crystal & space group & system & method & remark & result & observed \\
\hline
cubic Ba2Rh & Fm-3m & on the lattice of Sr2Rh & PET-OMat-S (machine-learned potential) & without LO-TO splitting & highest-frequency Γ mode without LO–TO splitting 95 cm^-1 & - \\
CaO & - & +1% biaxial strain in the (110) plane & PBEsol0 & without LO-TO splitting & highest-frequency Γ mode without LO–TO splitting 291 cm^-1 & unstrained CaO (Fm-3m): highest zone-centre phonon = 311 cm⁻¹ \\
rhombohedral HfNb3Se6 & R-3 & - & r2SCAN & - & conduction-band effective mass 1.11 m_e & - \\
rhombohedral MoAl4 & R-3m & - & MS1 & - & calculated Eg 0.0 eV & - \\
orthorhombic TiNb2TaC4 & Pmmm & - & PET-MAD-S 1.6 (machine-learned potential) & - & volume 11 Å3/atom & - \\
hexagonal SrSi2 & P63/mmc & - & PET-OMat-S (machine-learned potential) & - & formation enthalpy -0.3 eV atom⁻¹ & SrSi2 (I41/amd): formation enthalpy = -120.9 kJ/mol (298 K, Knudsen effusion mass spectrometry and weight loss) \\
hexagonal MoCo5 & P-62m & - & EAM (force field) & - & single-crystal elastic constant C44 46.16 GPa; VRH Poisson's ratio 0.404; longitudinal sound speed in the polycrystalline material 4.874 km s⁻¹; vt (polycrystal) 1.953 km s⁻¹; Debye characteristic temperature from elastic data 288.8 K & - \\
monoclinic BiNbO4 & C2/c & +1% biaxial strain in the (001) plane & MACE-MPA-0 (machine-learned potential) & without LO-TO splitting & highest-frequency Γ mode without LO–TO splitting 715 cm^-1 & unstrained BiNbO4 (Pnna): highest zone-centre phonon = 894 cm⁻¹ (powder, Raman scattering at room temperature) \\
VCoGe & F-43m & - & r2SCAN & - & volume 14 Å3/atom & - \\
Na2Ag2TiS4 & C222 & - & PBEsol & - & lowest Γ-point phonon frequency excluding acoustic modes (imaginary reported as negative) -34.44 cm^-1; average ε∞ 5.571; polarization-averaged long-wavelength refractive index 2.360 & - \\
rhombohedral Hg2AlBiO6 & R3 & on the lattice of Cd2AlBiO6 & PBEsol & without LO-TO splitting & highest-frequency Γ mode without LO–TO splitting 600 cm^-1 & - \\
orthorhombic TaTi3CN & Imm2 & - & HSE06 & doubtful: it includes the strain energy of another functional's geometry & formation enthalpy -1.0 eV atom⁻¹ & - \\
tetragonal Tl2TeS4 & I4/m & - & EV93 & doubtful & conduction-band effective mass 0.75 m_e & - \\
orthorhombic Sc2Ru3Sn & Cmmm & - & r2SCAN & - & room-temperature resistivity 11 uOhm cm & - \\
tetragonal Ba4PBiO & I4mm & +1.5% shear strain between [100] and [001] & PBEsol & - & energy difference ΔE with respect to the unstrained lattice 0.351 meV atom⁻¹; tangential stress 0.222 GPa & - \\
triclinic MgGaAlSeS2Te & P1 & +1.6% biaxial strain in the (001) plane & HSE12 & - & calculated direct band gap 3.311 eV; energy difference ΔE with respect to the unstrained lattice 1.826 meV atom⁻¹; mean in-plane normal stress in the tension-positive convention 0.705 GPa & - \\